Simulation summary

At the HSE06@PBE level, Cd5LiO3F5 (#160) shows a calculated band gap of 2.29 eV.

At the DFT (PBEsol) level, NiAs-type SnPt (#194) (-1% uniaxial strain parallel to [11-20]) shows a min. optical phonon freq. at Γ (imag. as negative) of 76.67 1/cm.

According to PET-MAD-S 1.6 (machine-learned potential), ordered Si0.25Ge0.75 (#115) ((001)-plane biaxial strain: -3%) has an energy relative to the unstrained structure of 15.34 meV atom⁻¹ and an avg. in-plane stress (+ = tension) of -3.922 GPa.

According to DFT (PBE), Mn2Al2Ca4O11 (#123) (remark: not the ground state) has a unit cell dimension a of 5.272 Å, a cell parameter along the c axis of 7.559 Å, a volumetric mass density of 3.952 g/cm3 and a mean nearest-neighbor separation of 1.988 Å.

According to MACE-MPA-0 (machine-learned potential), Ba2TiNbO6 (P4/mmm) has a min. optical phonon freq. at Γ (imag. as negative) of -99.42 1/cm.

According to DFT (PBEsol), MnAg2GeSe4 (#121) (same cell size and shape as Ag2MnGeTe4) has a calculated band gap of 0.00 eV.

At the DFT (PBEsol) level, AlRuCe2O6 (#123) (P = 5 GPa) shows a calculated band gap of 0.00 eV.

According to DFT (PBE), HLuO2 (#31) has an atomic volume of 11.2 Å^3/atom.

At the DFT (PBE) level, Na2HCl (#166) shows an atomic volume of 19.0 Å^3/atom.

At the PET-OMat-S (machine-learned potential) level, ordered K0.5Na0.5H (#123) (shear strain of +3% between the [110] and [001] directions) (remark: without LO-TO splitting) shows a highest-frequency Γ mode without LO–TO splitting of 796 1/cm.

According to DFT-LDA, PbSi4C7 (#174) has a calculated band gap of 0.19 eV.

According to DFT (PBE), VHf2N3 (#164) (remark: doubtful) has a volumetric mass density of 11.55 g/cm3, a mean nearest-neighbor separation of 2.191 Å, a unit cell dimension a of 3.157 Å, a cell parameter along the c axis of 7.497 Å and an average distance from the V site to its 6 nearest neighbors of 2.157 Å.

At the DFT (PBEsol) level, TiNb2HfO8 (#35) (+3% uniaxial strain parallel to [001]) (remark: doubtful) shows a mean density of states in a window of roughly ±0.4 eV centred on E_F of 0.573 states/eV per atom.

At the hybrid DFT (HSE06) level, ordered In0.5Ga0.5N (#156) shows a calculated lowest direct bandgap of 1.561 eV. Experimentally, In0.5Ga0.5N (alloy, wurtzite, P63mc) has a band gap of 1.75 eV (film, 295 K, optical absorption).

According to LAK, magnesium metavanadate (#12) has a m_e* of 2.92 m_0.

At the hybrid DFT (HSE06) level, tungsten(IV) sulfide (#194) shows a calculated band gap of 1.39 eV. In experiments on WS2 (P63/mmc), the band gap is 1.35 eV (indirect).